Computed values

orthorhombic W2MoSi6 in C222, #21, +2.4% equibiaxial strain in (100) by PBEsol → lowest optical-branch frequency at the BZ center (negative for an imaginary mode) 142.0 cm^-1
trigonal B3NPAs in P3m1, #156 by PBE (remark: doubtful: it includes the strain energy of another functional's geometry) → heat of formation -0.01 eV/atom
YInGaN3 in Imm2 by PBEsol → me* 0.10 m₀
WC-type NbN, +0.75% equibiaxial strain in (11-20) by PBE → strain perpendicular to the (11-20) plane -0.419 %
tetragonal AgIn in P4/mmm, #123, +3.6% equibiaxial strain in (001) by r²SCAN+D4 (remark: doubtful) → Fermi-surface average of vF 11.72 10⁵ m/s, energy relative to the unstrained structure 14.57 meV per atom
orthorhombic NaLaZr2O6 in Pmma, #51, +3.6% equibiaxial strain in (010) by HSE06@PBE → calculated energy gap 5.30 eV
bcc Rb, +3% strain applied along the [001] axis by RPBE → average volume per atom 100.3 Å³ per atom; vs observed: unstrained Rb (Im-3m): volume 87.10 Å³/atom (5 K, diffraction)
orthorhombic W2S3Se in Pmc21, #26 by HSE06 → calculated energy gap 1.39 eV
Ca2ZrTiO6 in I4/m by WC → lowest optical-branch frequency at the BZ center (negative for an imaginary mode) -134.4 cm^-1
hexagonal RuAg in P-6m2, #187 by PBE → heat of formation 0.58 eV/atom
rhombohedral Fe2CoNi2 in R-3m, #166 by MACE-MPA-0 (machine-learned potential) → elastic modulus C44 65.75 GPa, ν_VRH 0.318, speed of sound (longitudinal, polycrystalline) 5.791 km/s, transverse wave speed cT in a polycrystalline solid 2.992 km/s, elastic Debye temperature θD 442.7 K
tetragonal CaZnO2 in P-4m2, #115 by rigid-ion Morse (force field) (remark: doubtful: it relaxed to a cell whose proportions differ from the given one's by over 8%) → VRH shear modulus G 12.61 GPa, aggregate Young's modulus Y (VRH) 36.38 GPa, elastic modulus C11 147.1 GPa, elastic modulus C12 61.11 GPa, elastic modulus C13 103.0 GPa, elastic modulus C33 130.6 GPa
trigonal Al2B4N5Sb in P3m1, #156 by LDA (remark: doubtful: it includes the strain energy of another functional's geometry) → heat of formation -0.35 eV/atom
3C-SiC, +3% biaxial strain parallel to (001), zero out-of-plane strain by B3LYP → calculated minimum vertical band gap 6.279 eV; vs observed: unstrained SiC (cubic, F-43m): smallest direct gap 6.0 eV (300 K)
monoclinic Pt2Ni2GeSi3 in Pm, #6 by PET-OMat-S (machine-learned potential) (remark: without LO-TO splitting) → highest Γ-point phonon frequency 381 cm^-1
rhombohedral TiCr3O6 in R3, #146, applied [1-100]–[0001] shear of +4.5% by PET-OMat-S (machine-learned potential) → energy relative to the unstrained structure 6.454 meV per atom, tangential stress 4.345 GPa
trigonal SnMoS2Se2 in P3m1, #156 by LDA (remark: doubtful: it includes the strain energy of another functional's geometry) → heat of formation -0.41 eV/atom
monoclinic RuCo2Cu in C2/m, #12, +3.6% strain applied along the [010] axis by PBEsol (remark: not the ground state) → net spin moment 0.63 μB/atom
GeSe, two-dimensional (2D) nanosheet, isotropic in-plane strain of -0.8% by MS2 → calculated energy gap 1.01 eV
trigonal GeBi2Sb2Te7 in P-3m1, #164, +2% equibiaxial strain in (0001) by rev-vdW-DF2 → average volume per atom 33.2 Å³ per atom
rutile NiF2, -1.2% equibiaxial strain in (001) by PBE+U → average volume per atom 11.2 Å³ per atom; vs observed: unstrained NiF2 (P42/mnm): volume 11.11 Å³/atom (diffraction)
hexagonal La2HfN2Se2 in P-6m2, #187 by r2SCAN (remark: doubtful: the gap is so narrow that the bands may be inverted) → me* 0.20 m₀
hexagonal Zr5Ge3 in P63/mcm, #193 by PBEsol → calculated energy gap 0.00 eV; vs observed: band gap 0 eV (metallic, no gap)
tetragonal LaFeSi in P4/nmm, #129, +1% [110] uniaxial strain, lateral dimensions fixed by MACE-MPA-0 (machine-learned potential) → lowest optical-branch frequency at the BZ center (negative for an imaginary mode) 81.63 cm^-1